We ran hybrid DFT (HSE06) on strontium molybdate (R-3m, No. 166) and found that its calculated band gap is 1.80 eV.
When YNiB2 (Amm2) (+2.25% uniaxial strain along [100], other dimensions held) is calculated with DFT (r2SCAN), the calculated band gap is 0.00 eV.
As measured, SnO2 (phase not stated) at ambient pressure has a band gap of 3.6 eV (bulk, approximate). When tin dioxide (Ibam, No. 72) (at a pressure of 6 GPa) is calculated with r2SCAN+D3(BJ), the calculated band gap is 1.29 eV.
We ran WC on Cu5Ge (R32) (+2.4% biaxial strain in the (0001) plane, other dimensions held) and found that its calculated band gap is 0.00 eV.
We ran DFT (r2SCAN) on Zr2Ta2C3Si (Imm2) and found that its calculated band gap is 0.00 eV.
We ran WC on MnCu4In (F-43m, No. 216) (+3% uniaxial strain parallel to [110]) and found that its calculated band gap is 0.00 eV.
We ran HISS on Li2LaScTe4 (P2/m) (on the lattice of Li2LaYTe4) and found that its calculated band gap is 1.88 eV.
We ran HISS on Zn2Sn2S3Se (Cm, No. 8) and found that its calculated band gap is 1.76 eV.
We ran HISS on Cs2SnHgBr6 (R-3) (+3.6% biaxial strain in the (0001) plane, other dimensions held) and found that its calculated band gap is 1.22 eV.
Experiment gives unstrained Ni3Sn (P63/mmc) a band gap of 0 eV (a metal, no gap). When Ni3Sn (I4/mmm) (-3% biaxial strain in the (110) plane) is calculated with hybrid DFT (HSE06), the calculated band gap is 0.00 eV.
We ran rev-vdW-DF2 on InGaNBi (Pm, No. 6) and found that its calculated band gap is 0.00 eV.
We ran HISS on Y5C (R-3m, No. 166) (with the lattice vectors of La5C) and found that its calculated band gap is 0.00 eV.
When NbZr2C (Cmcm, No. 63) is calculated with HSEsol, the calculated band gap is 0.00 eV.
When LiScAuIn (F-43m, No. 216) is calculated with hybrid DFT (HSE06), the calculated band gap is 0.35 eV.
We ran PBEsol+D3 on KSnP (R3m, No. 160) and found that its calculated band gap is 0.87 eV.
When NaBaSF (P4/nmm, No. 129) is calculated with QSGW, the calculated band gap is 5.93 eV.
When Nb2Co3Ni3 (C222, No. 21) is calculated with hybrid DFT (HSE06), the calculated band gap is 0.00 eV.
When Ti3NbAl2C2 (P3m1) is calculated with DFT (r2SCAN), the calculated band gap is 0.00 eV.
We ran DD-r2SCANH on Zn4As2IBr (I-4) (+1.6% biaxial strain in the (100) plane, other dimensions held) and found that its calculated band gap is 2.47 eV.
We ran r2SCAN+D3(BJ)-ATM on Cd3ZnSeTe3 (R3m, No. 160) (biaxially strained by -2.25% in the (10-10) plane) and found that its calculated band gap is 0.88 eV.
We ran hybrid DFT (HSE06) on Y4RuZn3 (P4/mmm, No. 123) and found that its calculated band gap is 0.00 eV.
When BePbSSe (R3m) is calculated with HLE17, the calculated band gap is 1.36 eV.
We ran hybrid DFT (HSE06) on Ta2Nb2Fe (I4/mmm) and found that its calculated band gap is 0.00 eV.
When YScAl2N4 (R3m) (-0.8% biaxial strain in the (10-10) plane) is calculated with hybrid DFT (HSE06), the calculated band gap is 1.26 eV.